crystal  symmetry  case  functional  atomic volume [Å^3/atom]  experiment
palladium boride (Pd2B)  Pnnm, orthorhombic  -  r²SCAN  12.7  volume 12.47 Å³/atom (diffraction)
MgZn3Se2Te2  P3m1, trigonal  -  PBEsol+U+D3(BJ)+SOC  25.5  -
AgIn3Sb2Te2  P-4m2  +3% biaxial strain in the (001) plane  PET-OMAD-S+D3(BJ) (machine-learned potential)  33.1  -
indium silicide (InSi)  Cmcm, orthorhombic  -  r²SCAN-L  22.4  -
KNaMg2Si4O10F2  C2/m  -4.5% uniaxial strain along [100]  PET-MAD-S 1.6 (machine-learned potential)  11.8  unstrained KNaMg2Si4O10F2 (C2/m): volume 12.02 Å³/atom (diffraction)
Sr2PtCoSi2  P-4m2  -  r²SCAN+rVV10  23.4  -
NbCu3  P4/nmm  -  GGA-PBEsol  13.0  -
Ru3Rh intermetallic  Pmm2, orthorhombic  -  MACE-MPA-0 (machine-learned potential)  13.9  -